DFT results

BaSrHf2O6 (P4/mmm, No. 123), under uniaxial strain of -1% in the [110] direction; PBE (remark: doubtful: the cells may differ in a second way, such as a distortion that only some of them made, so their differences needn't come from the stated change); lattice parameter a: 5.881 Å; c: 4.195 Å; density: 7.758 g/cc; average nearest-neighbor distance: 2.231 Å; minimum first-shell coordination distance d_min of Sr: 2.767 Å; longest Sr–neighbour distance in the first coordination sphere: 3.118 Å
Cs2CrCl4 (I4/mmm), -1% biaxial strain in the (001) plane; PBEsol; lattice parameter a: 4.983 Å; c: 16.57 Å; density: 3.710 g/cc; average nearest-neighbor distance: 2.731 Å; minimum first-shell coordination distance d_min of Cr: 2.420 Å; longest Cr–neighbour distance in the first coordination sphere: 2.492 Å; vs experiment: unstrained Cs2CrCl4 (tetragonal, I4/mmm): a = 5.215, c = 16.46 Å
HfTi3Si2Ge2 (Pm, No. 6); PBEsol; lattice parameter a: 5.095 Å; unit-cell edge length b: 3.697 Å; c: 6.645 Å; density: 6.945 g/cc; average nearest-neighbor distance: 2.535 Å; ∠(a, c) of the conventional cell: 90.39 °
Heusler MnCo2Si (Fm-3m, No. 225); PBEsol; lattice parameter a: 5.560 Å; density: 7.765 g/cc; average nearest-neighbor distance: 2.407 Å; vs experiment: a = 5.66 Å (polycrystal, 295 K, X-ray diffraction)